Computed values

When trigonal F6 Li1 Rh1 Sr1 [P312] is calculated with HISS, the elastic constant C33 is 92.12 GPa, the elastic constant C44 is 39.96 GPa, the Voigt-Reuss-Hill Poisson ratio ν_VRH is 0.314, the longitudinal acoustic velocity (polycrystalline average) is 4.838 km s⁻¹, the polycrystalline transverse sound velocity is 2.518 km s⁻¹ and the elastic Debye temperature θ_D is 349.0 K.

We ran PET-OMAD-S (machine-learned potential) on lithium niobate-type MgTiO3 and found that its elastic constant C44 is 65.30 GPa, its Voigt-Reuss-Hill Poisson ratio ν_VRH is 0.310, its longitudinal acoustic velocity (polycrystalline average) is 8.179 km s⁻¹, its polycrystalline transverse sound velocity is 4.293 km s⁻¹ and its elastic Debye temperature θ_D is 660.5 K. When MgTiO3 (R-3) is measured, the Debye temperature is 687 K (from elastic constants, from the density and sound velocities measured by Liebermann). When MgTiO3 (ilmenite structure, R-3) is measured, the longitudinal speed of sound is 8.38 km/s (polycrystal) and the transverse speed of sound is 4.49 km/s (polycrystal).

When delta′-NbN [P63/mmc] (+0.5% biaxial strain in the (11-20) plane) is calculated with mBEEF, the calculated energy band gap is 0.00 eV. In experiments on unstrained NbN (Fm-3m), the band gap is 0 eV (a metal, no gap).

We ran PBEsol on hexagonal Ge1 Ni1 [P63/mmc] and found that its calculated energy band gap is 0.00 eV.

We ran r2SCAN on tetragonal Ag1 Lu2 Pd1 [P4/mmm] ([110] axis strained uniaxially by +0.5%) and found that its lattice parameter a is 3.470 Å, its c is 6.995 Å, its mass density is 11.12 g/cm3, its mean nearest-neighbour distance is 2.986 Å, its minimum first-shell coordination distance d_min of Pd is 2.966 Å and its longest Pd–neighbour distance in the first coordination sphere is 2.979 Å.

We ran HSE06 on HfPdCuSi2 [I-4m2] and found that its bulk modulus is 168 GPa.

When CuAl2-type Ta2Ni [I4/mcm] (ε_biax = -2% in the (100) plane) is calculated with HSE06, the mean atomic volume is 15.1 A^3/atom. When unstrained Ta2Ni (I4/mcm) is measured, the volume is 15.55 Å³/atom (diffraction).

When tetragonal Al1 Ga1 In2 Se4 [I-42m] (in the unit cell of In2AlGaTe4) is calculated with LDA (remark: without LO-TO splitting), the ω_max(Γ) is 338 cm^-1.

When NaLuS2 [R-3m] (+3% biaxial strain in the (0001) plane, other dimensions held) is calculated with r2SCAN, the calculated lowest direct band-gap energy E_dir is 3.718 eV.

When trigonal K1 S1 Tl1 [P3m1] (in the unit cell of RbTlS) is calculated with HSE06, the calculated lowest direct band-gap energy E_dir is 2.230 eV.

We ran PBEsol on orthorhombic Cd2 S1 Se2 Zn1 [Imm2] (remark: doubtful) and found that its direction-averaged optical dielectric constant is 7.419 and its long-wavelength refractive index n_∞ averaged over polarisation directions is 2.724.

When orthorhombic Ni2 W1 [Immm] (ε_biax = -2% in the (001) plane) is calculated with r2SCAN, the calculated energy band gap is 0.00 eV.

We ran SevenNet-0 (machine-learned potential) on hexagonal WSi2 and found that its mean atomic volume is 13.7 A^3/atom. In the lab, WSi2 (I4/mmm) shows a volume of 13.48 Å³/atom (diffraction).

When tetragonal K1 O2 Rb5 Te1 [P4/mmm] is calculated with WC (remark: doubtful), the hole effective mass (harmonic mean over directions) is 2.186 m₀.

When tetragonal Br1 Cl1 Na2 [P4/mmm] (periodic 3/3 multilayer) is calculated with r2SCAN, the mass density is 2.788 g/cm3, the mean nearest-neighbour distance is 2.812 Å, the lattice parameter a is 4.085 Å, the c is 17.27 Å, the average distance between Br and its 6 nearest neighbours is 2.918 Å and the average distance between Cl and its 6 nearest neighbours is 2.853 Å.

We ran PBEsol on MgTe [F-43m] (-1% uniaxial strain along [001]) and found that its calculated energy band gap is 2.33 eV. Measurements on unstrained MgTe (F-43m) find a band gap of 3.6 eV.

When monoclinic Hf1 K2 Pb1 Te4 [P2/m] (under an applied pressure of 0.5 GPa) is calculated with r2SCAN (remark: without LO-TO splitting), the ω_max(Γ) is 156 cm^-1.

When monoclinic Bi2 Ca1 Mn2 [P21/m] is calculated with HSE06 (remark: not the ground state; doubtful: it relaxed to a cell whose proportions differ from the given one's by over 8%), the formation energy is -0.39 eV per atom.

We ran HSE06 on rhombohedral F6 Ta1 Tl1 [R-3] and found that its calculated energy band gap is 6.44 eV.

When tetragonal C1 Fe2 Ga2 Y1 [P4/mmm] is calculated with SOGGA, the softest optical mode frequency at q = 0 (negative if unstable) is 132.9 cm^-1.

When PdTeSe [Pmn21] is calculated with PBEsol, the mean atomic volume is 22.5 A^3/atom.

We ran r2SCAN on AgGaSe2 [P42/m] and found that its mass density is 4.459 g/cm3, its mean nearest-neighbour distance is 2.453 Å, its lattice parameter a is 6.313 Å and its c is 6.271 Å. When AgGaSe2 (I-42d) is measured, the density is 5.76 g/cm³.

We ran TASK on orthorhombic Cu2 S2 Si1 Te2 Zn1 [Fmm2] and found that its hole effective mass (harmonic mean over directions) is 0.482 m₀.

When tetragonal Au1 Ni1 Sr4 [P4/mmm] is calculated with r2SCAN, the formation energy is -0.18 eV per atom.

When MgCdSTe [P3m1] (+1% uniaxial strain along [0001], other dimensions held) is calculated with PBEsol, the softest optical mode frequency at q = 0 (negative if unstable) is 38.96 cm^-1.

When orthorhombic N1 Sc4 Se3 [Cmmm] is calculated with WC, the calculated energy band gap is 0.00 eV.

When tetragonal Ga1 Na1 S4 Sn1 [I-4] is calculated with vdW-DF-cx (remark: doubtful: it includes the strain energy of another functional's geometry), the formation energy is -0.78 eV per atom.

When orthorhombic Al4 As1 Sb3 [Pmm2] is calculated with r2SCAN, the highest Γ-point phonon frequency of the simulation cell is 354.4 cm^-1.

We ran r2SCAN on orthorhombic C1 N2 Si1 [Pmn21] (ε_biax = +3% in the (001) plane) and found that its longest C–neighbour distance in the first coordination sphere is 1.597 Å and its perpendicular strain ε_⊥ along the (001) normal is -2.577 %.

We ran r2SCAN on trigonal As1 Bi1 O6 Sr1 [P312] and found that its highest Γ-point phonon frequency of the simulation cell is 662.4 cm^-1 and its E_mix (ref. SrBi2O6 and SrAs2O6, both P-31m) is 28.18 meV atom⁻¹.

We ran GW (G0W0@PBE) on orthorhombic C1 Li1 N1 O1 [Cmcm] and found that its calculated lowest direct band-gap energy E_dir is 7.912 eV.

We ran r2SCAN on Mo2Cu3Ag3 [Amm2] (on the lattice of Mo2Ru3Ag3) and found that its ρ(300 K) is 111.2 μΩ·cm.